Crystal	Symmetry	Functional	Remark	Result	observed
ordered InP$_{0.4}$As$_{0.6}$	I$\bar{4}$m2	HISS	-	theoretical minimum direct energy gap 1.187 eV; m$_{h}$* (harmonic average over directions) 0.144 m0	InP0.4As0.6 (alloy, F-43m): band gap = 0.79 eV (film, 77 K, photoluminescence)
MgZr$_{3}$Ti$_{2}$	P4/mmm	LDA	-	density of states within about 0.2 eV of the Fermi energy 1.062 states/eV per atom	-
BaSrLaTaO6	Cm	r²SCAN	-	volume per atom 15.7 Å3/atom	-
MoTiY₂O₈	I4̄, tetragonal	mBJ	doubtful	m$_{h}$* (harmonic average over directions) 3.284 m0	-